Computed values

crystal & symmetry & theory & cell volume per atom [Å³/atom] & expt. \\
\hline
PbMnCl6 & R-3 & r2SCAN+U & 25.5 & - \\
BaHgSiTe4 & I-4, tetragonal & r2SCAN+rVV10 & 35.5 & - \\
Ni5Al3 & Cmmm, orthorhombic & PBE & 11.7 & - \\
MgAl2Si2C4 & P-3m1, trigonal & r2SCAN & 10.8 & - \\
L12 Ni3Ga & - & r2SCAN & 11.1 & - \\
FeSeCl7 & P1, triclinic & r2SCAN+rVV10 & 26.4 & volume 27.82 Å³/atom (diffraction) \\
CaPbCr2O6 & Imm2, orthorhombic & r2SCAN & 10.9 & - \\
GdNi2B2C & I4/mmm, tetragonal & r2SCAN & 10.9 & - \\
ScTi3S6 & C2/m, monoclinic & r2SCAN & 18.8 & - \\
Ca2La2Ni2O7 & C2/m, monoclinic & r2SCAN+U & 13.0 & - \\
IrBrF5 & P-1 & r2SCAN & 17.6 & - \\
AuTeCl7 & P-1, triclinic & r2SCAN+D4 & 28.6 & volume 28.47 Å³/atom (diffraction) \\
RbAu2Br7 & C2 & r2SCAN+rVV10 & 34.2 & - \\
LiSn2P2 & R-3m, rhombohedral & r2SCAN & 22.1 & - \\
Ba2VSeS4 & P-1, triclinic & r2SCAN+rVV10 & 27.6 & - \\
Fe3SiO5 & C2/m & r2SCAN+U & 10.5 & - \\
Ra3Ba2Zr3O11 & P4/mmm, tetragonal & PBEsol & 16.5 & - \\
Sr2Cu3O4Cl2 & I4/mmm, tetragonal & r2SCAN+rVV10 & 16.8 & volume 17.07 Å³/atom (diffraction) \\
KHClF & Ima2, orthorhombic & r2SCAN & 19.4 & - \\
NaGa2PTe2 & Amm2 & HSEsol & 26.5 & - \\
Na2SnB3 & R-3m, rhombohedral & r2SCAN & 17.2 & - \\
CrCo2B4 & Immm, orthorhombic & PBE & 7.7 & - \\
CaMn2PN4 & I-42m, tetragonal & r2SCAN & 11.2 & - \\
Na2NiFeO4 & Pc, monoclinic & r2SCAN+U & 10.2 & - \\